DFT results

With r²SCAN, we obtain for C3 Ta2 V1 [Immm] a volume of 10.5 Å³ per atom. With Tersoff (force field), we obtain for hexagonal-diamond Ge (started as lonsdaleite) a volume of 22.6 Å³ per atom. Experimentally, Ge (Fd-3m) has a volume of 22.64 Å³/atom (298 K, diffraction). Calculations on RbAgF3 [Pm-3m] (+1% uniaxial strain along [111]) with r²SCAN yield a volume of 16.5 Å³ per atom. Experiment gives unstrained RbAgF3 (I4/mcm) a volume of 16.94 Å³/atom (diffraction). Calculations on Al1 Bi2 Fe1 O6 [P4/mmm] with SevenNet-l3i5 (machine-learned potential) yield a volume of 11.4 Å³ per atom. With GGA-PBEsol, we obtain for O6 Sr2 Ti1 Zr1 [I4/m] (+3% biaxial strain in the (110) plane) a volume of 13.3 Å³ per atom. Calculations on PdNiGeSi [Pm] with GGA-PBE yield a volume of 14.5 Å³ per atom. Calculations on cubic V4GaS8 with PET-OMat-S (machine-learned potential) yield a volume of 17.7 Å³ per atom. Experimentally, it has a volume of 17.34 Å³/atom (diffraction). Calculations on Ge6 Pb1 Si5 [P3m1] with r²SCAN yield a volume of 22.7 Å³ per atom. With GGA-PBEsol, we obtain for ordered In0.5Ga0.5N [P-4m2] a volume of 13.3 Å³ per atom. With MACE-MPA-0 (machine-learned potential), we obtain for α-Ga2O3 [R-3c] (-0.8% biaxial strain in the (0001) plane) a volume of 9.9 Å³ per atom. In the lab, unstrained Ga2O3 (C2/m) shows a volume of 10.44 Å³/atom (273 K, diffraction). Calculations on ordered Ga0.75Al0.25N [Pm] with GGA-PBEsol yield a volume of 11.1 Å³ per atom. With GGA-PBE, we obtain for PbSnSeTe [P4/mmm] (+2% uniaxial strain along [110]) a volume of 32.8 Å³ per atom. With r²SCAN, we obtain for Cd1 Hg2 Te4 Zn1 [Pmm2] a volume of 33.6 Å³ per atom. Calculations on β-Mg2P2O7 [C2/m] with GGA-PBEsol yield a volume of 10.7 Å³ per atom. Experiment gives it a volume of 10.69 Å³/atom (diffraction). With PET-OMAD-S (machine-learned potential), we obtain for cubic GaP a volume of 20.1 Å³ per atom. As measured, GaP (F-43m) has a volume of 20.24 Å³/atom (diffraction). With WC, we obtain for B1 NaBr a volume of 26.4 Å³ per atom. In the lab, NaBr (Fm-3m) shows a volume of 26.64 Å³/atom (diffraction). With GGA-PBEsol, we obtain for Co5 Cu1 S8 [F-43m] (+0.5% biaxial strain in the (111) plane) a volume of 14.1 Å³ per atom. With EDIP (force field), we obtain for 6H-SiC (+1.2% biaxial strain in the (11-20) plane) a volume of 10.6 Å³ per atom. In the lab, unstrained SiC (6-layer polytype, P63mc) shows a volume of 10.36 Å³/atom (diffraction). Calculations on ordered InAs0.75P0.25 [P-43m] with GFN1-xTB (tight binding) yield a volume of 27.7 Å³ per atom. Calculations on Al2 As3 In3 Sb2 [R3m] with PBE+D3(BJ) yield a volume of 29.1 Å³ per atom. With PET-OMat-S (machine-learned potential), we obtain for ordered Sr0.5Ca0.5Te [P4/mmm] a volume of 35.5 Å³ per atom. With GFN1-xTB (tight binding), we obtain for B8 AlP (-0.5% biaxial strain in the (0001) plane) a volume of 17.5 Å³ per atom. With MACE-MPA-0 (machine-learned potential), we obtain for Al1 Nb1 O4 [Pnc2] (-0.75% biaxial strain in the (100) plane) a volume of 10.4 Å³ per atom. Calculations on C1 Si1 V2 [R-3m] (+0.75% biaxial strain in the (0001) plane) with GGA-PBEsol yield a volume of 11.4 Å³ per atom.